Task: estimate the DFT (r2SCAN) result for MAX-phase GaTi2N.
Answer: volume 12.9 Å³ per atom

Q: What does hybrid DFT (HSE06) give for h-MgO ((11-20)-plane biaxial strain: -0.75%)?
A: The volume is 10.9 Å³ per atom.
Experimentally, unstrained MgO (Fm-3m) has a volume of 9.33 Å³/atom (diffraction).

Task: estimate the DFT (r2SCAN) result for Ga2MgS3Se [P1, no. 1].
Answer: volume 23.1 Å³ per atom

Q: What does r²SCAN-L give for Hf2WAg [P4/mmm]?
A: The volume is 19.2 Å³ per atom.

Task: estimate the r²SCAN+rVV10 result for Co3Ti2Sc [P4/mmm, no. 123].
Answer: volume 13.5 Å³ per atom

Q: What does PET-OMAD-S+D3(BJ) (machine-learned potential) give for MgRb2C2O6 [R-3m, no. 166]?
A: The volume is 12.6 Å³ per atom.

Q: What does SevenNet-0 (machine-learned potential) give for Sr6Ag3AlSn2 [C2] (+2% uniaxial strain along [001])?
A: The volume is 34.6 Å³ per atom.

Q: What does DFT (LDA) give for BaAg2GeS2Te2 [C2]?
A: The volume is 25.8 Å³ per atom.

Q: What does MACE-MPA-0 (machine-learned potential) give for Sn4Sr4AsP3 [Cm, no. 8]?
A: The volume is 29.0 Å³ per atom.

Q: What does PET-OMat-S (machine-learned potential) give for NbO [Pm-3m, no. 221] (under uniaxial strain of +0.5% in the [111] direction)?
A: The volume is 12.9 Å³ per atom.
As measured, unstrained NbO (Pm-3m) has a volume of 12.44 Å³/atom (diffraction).

Task: estimate the DFT (r2SCAN) result for Zn2CdMg2S5 [I-4m2, no. 119] ((001)-plane biaxial strain: -1.5%).
Answer: volume 21.6 Å³ per atom

Q: What does hybrid DFT (HSE06) give for SnLa3O [Pm-3m, no. 221]?
A: The volume is 25.7 Å³ per atom.

Q: What does r²SCAN+D3(BJ)+SOC give for RhRu2 [R32, no. 155]?
A: The volume is 13.4 Å³ per atom.

Task: estimate the r²SCAN+D3(BJ) result for Zr4S5Te3 [P3m1].
Answer: volume 25.8 Å³ per atom

Task: estimate the PBEsol+U result for Zn3CdTe4 [P-4m2, no. 115].
Answer: volume 29.2 Å³ per atom

Task: estimate the rSCAN result for BeMgAsH [P3m1, no. 156].
Answer: volume 13.0 Å³ per atom

Task: estimate the DFT-PBEsol result for Sc4P3Se [Pm-3m, no. 221].
Answer: volume 18.4 Å³ per atom

Task: estimate the DFT-PBEsol result for Nb2W5Ta [I4/mmm, no. 139].
Answer: volume 16.3 Å³ per atom

Q: What does DFT-PBEsol give for GaAlB2AsP3 [Pm]?
A: The volume is 16.3 Å³ per atom.

Task: estimate the PET-OMat-S (machine-learned potential) result for FeRh3AlGa [I4/mmm].
Answer: volume 13.7 Å³ per atom

Q: What does PET-OMAD-S (machine-learned potential) give for TlScSe2 [P63/mmc, no. 194]?
A: The volume is 24.9 Å³ per atom.

Q: What does HSEsol give for Ge5S4Te [C2/m, no. 12]?
A: The volume is 20.5 Å³ per atom.

Q: What does DFT (LDA) give for SrO [Pm-3m, no. 221]?
A: The volume is 14.2 Å³ per atom.
In experiments on SrO (Fm-3m), the volume is 14.99 Å³/atom (diffraction).

Task: estimate the PET-MAD-S 1.6 (machine-learned potential) result for In4As2NP [Cm, no. 8].
Answer: volume 24.1 Å³ per atom

Task: estimate the hybrid DFT (HSE06) result for PtB [C2/m, no. 12].
Answer: volume 11.5 Å³ per atom
Measurements on PtB (P63/mmc) find a volume of 9.91 Å³/atom (diffraction).

Q: What does MACE-MPA-0 (machine-learned potential) give for Li6TeO6 [R-3, no. 148]?
A: The volume is 9.2 Å³ per atom.
Experiment gives it a volume of 9.69 Å³/atom (diffraction).

Q: What does Stillinger-Weber (force field) give for wurtzite ZnSe [P63mc] (+0.5% uniaxial strain along [11-20])?
A: The volume is 22.8 Å³ per atom.
Measurements on unstrained ZnSe (P63mc) find a volume of 22.39 Å³/atom (diffraction).

Q: What does DFT (r2SCAN) give for In6P3Sb2As [C2/m, no. 12]?
A: The volume is 23.5 Å³ per atom.

Task: estimate the DFT-PBEsol result for Ca5B3O9F [Cm, no. 8] (under 4 GPa pressure).
Answer: volume 11.9 Å³ per atom
Measurements on Ca5B3O9F (Cm) at ambient pressure find a volume of 12.59 Å³/atom (diffraction).

Task: estimate the PET-OMat-S (machine-learned potential) result for SrAg4As2 [R-3m, no. 166].
Answer: volume 21.4 Å³ per atom

Task: estimate the r²SCAN+rVV10 result for AlNiPdZr [F-43m, no. 216].
Answer: volume 15.3 Å³ per atom

Task: estimate the HISS result for Pb5S2Se2Te [R3m].
Answer: volume 28.9 Å³ per atom